Cd3Zn3STe5 [Cm, #8], -1.5% biaxial strain in the (001) plane; GGA-PBEsol; hole mass (harmonic mean over directions) 0.183 m_e; energy relative to the unstrained cell 4.072 meV/atom; mean in-plane stress, positive in tension -1.391 GPa
Al3As2Sb [P3m1]; r2SCAN+rVV10; volume 24.8 Å³/atom
CSi5 [P-6m2, #187], +0.5% biaxial strain in the (0001) plane; r²SCAN; calculated band gap 0.00 eV
LiBaBi [P-62m, #189], +2% uniaxial strain along [0001]; SevenNet-0 (machine-learned potential); energy relative to the unstrained cell 1.561 meV/atom; uniaxial stress, positive in tension 0.720 GPa
Mg2SnBr6, sheet, -1.5% biaxial strain in its plane; HSE06@PBE; calculated band gap 3.65 eV
MoReS2Se2 [P3m1, #156]; r²SCAN (remark: doubtful: it includes the strain energy of another functional's geometry); energy of formation -0.54 eV/atom
ordered Sn0.5Si0.5Se2 [C2, #5], -1.5% biaxial strain in the (010) plane; GGA-PBEsol; hole mass (harmonic mean over directions) 0.830 m_e; energy relative to the unstrained cell 0.969 meV/atom; mean in-plane stress, positive in tension -0.315 GPa
ordered Ge0.125Si0.875 [P-43m, #215], -3.6% biaxial strain in the (001) plane, other dimensions held; GGA-PBE; energy relative to the unstrained cell 37.07 meV/atom; mean in-plane stress, positive in tension -8.500 GPa
HfSnO4 [P-4m2]; GGA-PBEsol; mean electron mass 0.29 m_e
ordered NiGe0.5Si0.5 [Pmc2_1, #26], -3% biaxial strain in the (001) plane; GGA-PBEsol; lattice constant a 3.321 Å; lattice constant b 5.456 Å; lattice constant c 5.371 Å; density 7.444 g/cm³; mean distance to the nearest neighbour 2.289 Å; shortest distance from Ni to its first shell of neighbours 2.265 Å
ScCu2InO4 [C2/m], -0.75% uniaxial strain along [001]; GLLB-SC (remark: doubtful); hole mass (harmonic mean over directions) 3.329 m_e
GeCrTe3 [R-3, #148], -2% biaxial strain in the (0001) plane; LDA; largest spin moment on one atom 3.407 μB; vs measured: unstrained GeCrTe3 (layered van der Waals crystal, ferromagnetic, R-3): ordered moment 3 μB (single crystal, for Cr, 10 K, magnetization)
ordered Sc0.6Al0.4N [C2/m, #12]; GGA-PBEsol; shortest distance from Al to its first shell of neighbours 2.077 Å; longest distance from Al to its first shell of neighbours 2.173 Å
YPd3N2I2 [Cc, #9]; GGA-PBE; energy of formation -0.20 eV/atom
ordered Ge0.5Si0.5O2 [Cmmm, #65], +2% biaxial strain in the (100) plane; GGA-PBEsol (remark: without LO-TO splitting); top optical phonon 838 cm-1
AlCl3 [C2/m], +2% biaxial strain in the (001) plane; revPBE+D3(BJ); energy relative to the unstrained cell 5.366 meV/atom; mean in-plane stress, positive in tension 1.924 GPa